C8H18Cl2Cu2S2 (P21/c): theory against experiment

Volume
- experiment: 9.87 Å³/atom (298 K, diffraction)
- calculated, r2SCAN+rVV10: 9.33 Å³/atom